Compound	Space group	Functional	Result	expt.
CuPt-ordered Ga0.5Al0.5As	R3m, No. 160	r²SCANh	high-frequency dielectric constant ε∞ 9.24; frequency of the lowest Γ-point optical mode 72 1/cm; ω_max(Γ) with LO–TO splitting 391 1/cm	-
Sr2Ti3O8	Cmmm	HSE06	high-frequency dielectric constant ε∞ 5.27; frequency of the lowest Γ-point optical mode -280 1/cm; ω_max(Γ) with LO–TO splitting 830 1/cm	-
orthorhombic CaScO(BO3)	Pnma, No. 62	r2SCAN	high-frequency dielectric constant ε∞ 3.35; frequency of the lowest Γ-point optical mode 85 1/cm; ω_max(Γ) with LO–TO splitting 1373 1/cm	-
MgNiSiO4	Pnma	HSE06, on the structure from r²SCAN+U	high-frequency dielectric constant ε∞ 3.11	-
triclinic LiLaW2O8	P-1, No. 2	r²SCANh	high-frequency dielectric constant ε∞ 3.75; frequency of the lowest Γ-point optical mode 71 1/cm; ω_max(Γ) with LO–TO splitting 984 1/cm	-
NdTiTaO6	Pna21	r²SCANh	high-frequency dielectric constant ε∞ 4.87; frequency of the lowest Γ-point optical mode 56 1/cm; ω_max(Γ) with LO–TO splitting 871 1/cm	-
triclinic Ti2V2O7	P-1, No. 2	HSE06, on the structure from r²SCAN	high-frequency dielectric constant ε∞ 5.64	-
cubic ordered Sr0.25Ca0.75O	Pm-3m, No. 221	r2SCAN	high-frequency dielectric constant ε∞ 3.53; frequency of the lowest Γ-point optical mode 153 1/cm; ω_max(Γ) with LO–TO splitting 545 1/cm	-
monoclinic Ba2ZnO3	C2/c, No. 15	r²SCAN0	high-frequency dielectric constant ε∞ 3.63; frequency of the lowest Γ-point optical mode 55 1/cm; ω_max(Γ) with LO–TO splitting 644 1/cm	-
trigonal Sc2In4O9	P-3c1, No. 165	r2SCAN	high-frequency dielectric constant ε∞ 4.33; frequency of the lowest Γ-point optical mode 76 1/cm; ω_max(Γ) with LO–TO splitting 651 1/cm; average polar-mode frequency ⟨ω⟩ 311 1/cm	-
Cd4O3(OH)2	P-3m1	r2SCAN	high-frequency dielectric constant ε∞ 4.71	-
monoclinic Al2Sn2O7	C2/c, No. 15	HSE06	high-frequency dielectric constant ε∞ 3.08; frequency of the lowest Γ-point optical mode 88 1/cm; ω_max(Γ) with LO–TO splitting 938 1/cm	-
monoclinic AgZn2BO4	Pc, No. 7	r²SCANh	high-frequency dielectric constant ε∞ 4.00; frequency of the lowest Γ-point optical mode 65 1/cm; ω_max(Γ) with LO–TO splitting 1012 1/cm	-
cubic La2O3	Ia-3	HSE06	high-frequency dielectric constant ε∞ 3.72; frequency of the lowest Γ-point optical mode 79 1/cm; ω_max(Γ) with LO–TO splitting 548 1/cm	La2O3 (P-3m1): electronic permittivity = 4 (from refractive index squared)
ilmenite-type ZnGeO3	-	r²SCANh	high-frequency dielectric constant ε∞ 3.81; frequency of the lowest Γ-point optical mode 136 1/cm; ω_max(Γ) with LO–TO splitting 729 1/cm	-
trigonal BaLa4Ti4O15	P3c1, No. 158	HSE06	high-frequency dielectric constant ε∞ 4.87; frequency of the lowest Γ-point optical mode 42 1/cm; ω_max(Γ) with LO–TO splitting 808 1/cm	-
monoclinic Ag2ZnSiO4	Pc, No. 7	HSE06	high-frequency dielectric constant ε∞ 3.57; frequency of the lowest Γ-point optical mode 46 1/cm; ω_max(Γ) with LO–TO splitting 961 1/cm	-
chalcopyrite AgGaS2	-	r2SCAN	high-frequency dielectric constant ε∞ 6.24; frequency of the lowest Γ-point optical mode 35 1/cm; ω_max(Γ) with LO–TO splitting 389 1/cm; average polar-mode frequency ⟨ω⟩ 226 1/cm	electronic permittivity = 5.7 (optical reflectivity)
orthorhombic ordered Sc0.5Al0.5N	Pmc21, No. 26	r2SCAN	high-frequency dielectric constant ε∞ 5.37; frequency of the lowest Γ-point optical mode 153 1/cm; ω_max(Γ) with LO–TO splitting 862 1/cm	-
monoclinic Mn2V3O8	C2/m, No. 12	HSE06, on the structure from r²SCAN+U	high-frequency dielectric constant ε∞ 5.22	-
Mg2NiWO6	R3	HSE06, on the structure from r²SCAN+U+rVV10	high-frequency dielectric constant ε∞ 4.28	-
chalcopyrite ZnSiAs2	-	r2SCAN	high-frequency dielectric constant ε∞ 10.98; frequency of the lowest Γ-point optical mode 81 1/cm; ω_max(Γ) with LO–TO splitting 409 1/cm	electronic permittivity = 10.475 (along c)
ScGaO3	P63cm	r2SCAN	high-frequency dielectric constant ε∞ 4.17; frequency of the lowest Γ-point optical mode 115 1/cm; ω_max(Γ) with LO–TO splitting 734 1/cm	-
BiZn2VO6	P-1	r2SCAN	high-frequency dielectric constant ε∞ 4.60; frequency of the lowest Γ-point optical mode 65 1/cm; ω_max(Γ) with LO–TO splitting 916 1/cm	-